formula, symmetry, case, method, remark, "calculated direct gap Eg,dir [eV]", experimental value
Ga2AlBAs4, Pm, -, HSE06@PBE, -, 0.893, -
TiSi3O8, "C2/m, no. 12", -, PBE, -, 1.766, -
ScAlN2, "P-4m2, no. 115", -, PBEsol, -, 2.819, -
Y6ScAlN8, "P2/m, no. 10", "ε_[100] = +1%, uniaxial", LDA, doubtful: the gap is so narrow that the bands may be crossed or inverted, 0.065, -
MoS2, -, "sheet, -0.8% uniaxial strain in its plane, at right angles to a shortest lattice vector", non-SCC DFTB+LJ (tight binding), -, 1.664, -
SrBaZr2O6, "P4/mmm, no. 123", -, GW (G₀W₀@PBE), -, 4.959, -
zinc-blende AlAs, F-43m, -, HSE06@PBE, -, 2.532, smallest direct gap 3.0 eV (300 K)
CaZn2S2Te, "Imm2, no. 44", -, PBEsol+D3, -, 0.735, -
TlSe-type KInS2, -, using the TlInS2 cell parameters, HSE06@PBE, -, 3.208, -
GaAl5P3As3, Cm, -, PBE, -, 1.542, -
high quartz (SiO2), -, +4.5% biaxial strain parallel to (0001), GW (G₀W₀@PBE), -, 8.737, "unstrained SiO2 (P42/mnm): optical gap 8.75 eV (single crystal, 290 K, optical absorption threshold)"
GaInO3, "Cm, no. 8", -, HSE06@PBE, -, 2.862, "GaInO3 (β-Ga2O3 type, C2/m): band gap 3.3 eV (approximate)"
GaBNAs, "Pmn21, no. 31", -, HSE06, -, 1.526, -
PbSi5N8, F-43m, -, HSE06@PBE, -, 3.678, -
CaI2, "Pnnm, no. 58", -, HSE06@PBE, -, 4.622, -
Zn2GeSiN4, "Pc, no. 7", +1% biaxial strain parallel to (100), HSE06@PBE, -, 3.806, -
Cd3HgSTe3, "Pm, no. 6", +1% biaxial strain parallel to (100), RPBE, doubtful: the gap is so narrow that the bands may be crossed or inverted, 0.134, -
trigonal Se, "P3221, no. 154", under 1 GPa pressure, PBE+D4, -, 0.365, Se (P3221) at ambient pressure: smallest direct gap 1.95 eV (at an unstated temperature)
Pb3Ti2O7, I4/mmm, on the lattice of Pb3Zr2O7, HSE03, -, 3.029, -
SnGeSi6, "Pm, no. 6", "ε_[010] = -0.75%, uniaxial", BLYP, -, 0.404, -
Mg2ZrO4, "Fd-3m, no. 227", -, PBE0, -, 7.023, -
HfSi2C3, "P63mc, no. 186", -, PBEsol, -, 0.897, -
Zr2Sn2S7Se, "P3m1, no. 156", under 0.5 GPa pressure, HSE06@PBE, -, 2.115, -
Ba2OTe, "R-3m, no. 166", +1.5% biaxial strain parallel to (11-20), HSE06@PBE, -, 2.204, "Ba2OTe (P4/nmm): optical gap 2.93 eV (for light polarised perpendicular to c, at an unstated temperature, by optical absorption, on a thin flake of a single crystal)"
InAsAlN3, "P21, no. 4", -, HSE06, -, 2.276, -
MgCdCl4, -, "sheet, uniaxial strain of +2% in the sheet plane, transverse to the shortest primitive vector, no Poisson relaxation", HSE06@PBE, -, 5.791, -
Sc4In3N7, "C2/m, no. 12", "+2% strain along [010], no Poisson relaxation", HSE06, -, 2.847, -
In4TeSeS2, "P3m1, no. 156", -, PBE+D3, -, 0.263, -
BaInP, "I41md, no. 109", under 1.5 GPa pressure, PBE0, "doubtful: the step to a band edge, which was taken from another method's bands, may not hold here", 0.805, -
MgZnSc4O8, "F-43m, no. 216", "ε_[001] = -2.4%, uniaxial", PBE0, -, 6.100, -
GaAl2F9, P4/mmm, -, PBE0@PBE, -, 9.017, -
GaNO4, "P3121, no. 152", -, PBEsol, -, 4.456, -